Calculated properties

Task: estimate the DFT-PBEsol result for Zn3CdS3O (space group Amm2) (remark: doubtful: the gap is so narrow that the bands may be inverted).
Answer: mh* (harmonic average over directions) 0.228 m_e

Task: estimate the DFT-r2SCAN result for Nb2ScLaO8 (space group Cm).
Answer: mh* (harmonic average over directions) 3.464 m_e

Task: estimate the DFT-PBE result for ordered In0.2Ga0.4Al0.4As (space group R3m) (remark: doubtful: the gap is so narrow that the bands may be inverted).
Answer: mh* (harmonic average over directions) 0.093 m_e

Q: What does revPBE+D3(BJ) give for an atomically thin sheet of massicot (lead(II) oxide) (1-layer-thick film)?
A: The mh* (harmonic average over directions) is 1.243 m_e.

Q: What does DFT-PBEsol give for Sb2SeSI2 (space group Pmn21)?
A: The mh* (harmonic average over directions) is 0.741 m_e.

Q: What does DFT-r2SCAN give for ordered In0.75Ga0.25P (space group Cm)?
A: The mh* (harmonic average over directions) is 0.188 m_e.

Task: estimate the rev-vdW-DF2 result for an atomically thin sheet of BiAgOCl2 (space group Cmcm) (1-layer-thick film) (remark: doubtful).
Answer: mh* (harmonic average over directions) 1.491 m_e

Task: estimate the AM05 result for Ti4Sr2PbBaO12 (space group P4/mmm) (remark: doubtful).
Answer: mh* (harmonic average over directions) 1.296 m_e

Q: What does rev-vdW-DF2 give for 3R-molybdenum disulfide (space group R3m)?
A: The mh* (harmonic average over directions) is 0.751 m_e.
Measurements on MoS2 (2H, P63/mmc) find a hole mass of 0.8 m_e (in the basal plane, 20 K, ARPES).

Task: estimate the DFT-PBE result for ordered Sn0.5Si4.5C (space group P3).
Answer: mh* (harmonic average over directions) 0.328 m_e and excess enthalpy over a mechanical mixture of P3 SnSi3 and P3 CSi3 -23.32 meV atom⁻¹

Task: estimate the r2SCAN+rVV10 result for indium monotelluride (space group P63/mmc).
Answer: mh* (harmonic average over directions) 0.185 m_e
When InTe (tetragonal, I4/mcm) is measured, the hole mass is 0.26 m_e.

Task: estimate the DFT-PBE result for ordered Pb2Hf0.5Zr0.5SnO6 (space group Amm2).
Answer: mh* (harmonic average over directions) 0.693 m_e

Task: estimate the rev-vdW-DF2 result for an atomically thin sheet of ZnSnSe2 (space group R3m) (2L).
Answer: mh* (harmonic average over directions) 0.985 m_e

Q: What does GLLB-SC give for ordered W0.5Mo0.5SSe (space group Cm)?
A: The mh* (harmonic average over directions) is 0.899 m_e.

Q: What does DFT (LDA) give for Li3PSe3S (space group Cm)?
A: The mh* (harmonic average over directions) is 0.913 m_e, the G_VRH is 10.12 GPa, the polycrystalline Young's modulus (Hill) is 27.59 GPa, the highest phonon frequency at q = 0 for the cell used in the calculation is 513.2 1/cm, the excess enthalpy over a mechanical mixture of I-42m Li3PS4 and I-42m Li3PSe4 is 0.725 meV atom⁻¹ and the VRH Poisson's ratio is 0.363.

Q: What does DFT (LDA) give for indium monosulfide (space group C2/m)?
A: The mh* (harmonic average over directions) is 0.290 m_e.